Calculated properties

compound  space group  system  functional  result  lab value
B2 RhGa  Pm-3m  -  r²SCAN+D3  lattice parameter a 2.989 Å  a = 3.01 Å (CsCl type)
InSb  -  on the r2SCAN+rVV10 structure  RPA  B_0 48 GPa  bulk modulus = 46.2 GPa
Ba₂V₂Te₂O₁₁  P2₁/m, monoclinic  -  LAK  cell volume per atom 16.7 A^3/atom  volume = 16.18 Å³/atom (293 K, diffraction)
Li₂B₄O₇  I4₁cd, tetragonal  -  DFT-PBEsol  elastic modulus C33 37.9 GPa; elastic modulus C44 52.2 GPa; elastic modulus C66 54.9 GPa  C33 = 53.9 GPa (single crystal), C44 = 57.4 GPa, C66 = 46.7 GPa (tetragonal (4mm), single crystal)